First-principles data

Within PET-OMat-S (machine-learned potential), tetragonal HfAlC2 (P4/mmm) is found to have a lowest optical phonon at the zone centre (negative if imaginary) of 189.4 cm⁻¹.
tetragonal HfSiO4 (P-4m2) (20 GPa) was studied in PET-OMAD-S (machine-learned potential), where its volume equals 9 Å³/atom. Measurements on HfSiO4 (I41/amd) at ambient pressure find a volume of 10.73 Å³/atom (diffraction).
triclinic Li2W2O7 (P-1) was studied in GGA-PBEsol, where its volume equals 12 Å³/atom. In experiments on it, the volume is 12.26 Å³/atom (diffraction).
Within MACE-MPA-0 (machine-learned potential), Pd2Ni2GeSi3 (Pm) (+0.75% uniaxial strain along [001]) is found to have a volume of 14 Å³/atom.
ZnO (+2% strain along [11-20], no Poisson relaxation) was studied in GGA-PBE, where its mean distance to the nearest neighbour equals 2.016 Å, its shortest distance from Zn to its first shell of neighbours equals 2.016 Å and its longest distance from Zn to its first shell of neighbours equals 2.024 Å.
Ba2Sr2Sn3Si5 (Cm) (-3% biaxial strain in the (001) plane, other dimensions held) was studied in MACE-MPA-0 (machine-learned potential), where its energy relative to the unstrained cell equals 21.72 meV/atom and its mean in-plane stress, positive in tension equals -4.476 GPa.
trigonal Pb2SeTe (P3m1) was studied in PET-OMat-S (machine-learned potential), where its energy of formation equals -0.4 eV/atom.
Re2CuGa (P4/mmm) was studied in PET-OMat-S (machine-learned potential), where its energy of formation equals 0.4 eV/atom.
Within GGA-PBE, hexagonal MoAl5 (P6322) is found to have a density of states within about 0.4 eV of the Fermi level of 0.198 states/eV per atom, a shear modulus (Hill average) of 95.84 GPa, a Young's modulus (Hill average) of 227.2 GPa, an elastic constant C11 of 234.0 GPa, an elastic constant C12 of 58.51 GPa and an elastic constant C13 of 57.38 GPa.
Within GGA-PBEsol, tetragonal BaTiO3 (P4mm) (+3.6% shear, axes [110] and [001]) (remark: doubtful: the cells may differ in a second way, such as a distortion that only some of them made, so their differences needn't come from the stated change) is found to have an energy relative to the unstrained cell of 4.179 meV/atom and a shear stress of 3.626 GPa.
A sheet of GeS was studied in rev-vdW-DF2 (remark: doubtful), where its mean electron mass equals 0.25 m_e.
trigonal Cr2PtSe2Te4 (P3m1) was studied in revPBE, where its net moment equals 0.6 μB/atom.